| Compound | Space group | Case | Functional | Result | measured |
|---|---|---|---|---|---|
| monoclinic CrS | - | - | PBE0 | spin moment of Cr 3.41 μB | ordered moment = 3.4 μB (monoclinic, for Cr, neutron diffraction) |
| modified-fluorite RuO₂ | - | - | MS2 | formation energy -1.07 eV per atom | RuO2 (P42/mnm): formation enthalpy = -305.1 kJ/mol (298 K, Kubaschewski thermochemical tables) |
| uvarovite (Cr₂Ca₃Si₃O₁₂) | - | - | vdW-DF-cx | volume 10.8 Å³ per atom | volume = 10.79 Å³/atom (diffraction) |
| Cu2MnIn | Fm-3m | - | B3LYP | lattice constant a 6.349 Å | a = 6.206 Å (L21, 298 K) |
| Th₂Cu₃K₃S₇ | Cmcm, #63 | - | HSE06+D3 | theoretical band gap 2.36 eV | optical gap = 2.49 eV (at an unstated temperature, by optical spectroscopy) |
| CsLu7S11 | Cmce | - | HSEsol | volume 24.8 Å³ per atom | volume = 25.13 Å³/atom (293 K, diffraction) |
| chalcopyrite SnCdAs₂ | I-42d, #122 | - | SCAN | longitudinal speed of sound 3.98 km/s; transverse speed of sound 2.13 km/s; Debye temperature 231 K | transverse speed of sound = 2.06 km/s, Debye temperature = 234 K (from lattice thermal conductivity and specific heat near 4 K) |
| ZrCuCsS₃ | Cmcm, #63 | structure from r2SCAN relaxation | HSE06 | theoretical band gap 1.52 eV | band gap = 1.42 eV (diffuse reflectance) |
| AuCdCsS₂ | Cmme, #67 | - | vdW-DF-cx | lattice constant a 6.506 Å; lattice constant b 13.833 Å; lattice constant c 6.065 Å | a = 6.583, b = 14.055, c = 6.037 Å (diffraction, on the paper's own axes) |
| InKS₂ | C2/c, #15 | - | BEEF-vdW | formation energy -1.00 eV per atom | - |
| V₄O₇ | P-1, #2 | - | optB88-vdW | magnetic moment 0.55 μB per atom | - |
| BaMn2P2 | I4/mmm | - | RPBE | formation energy -0.81 eV per atom | - |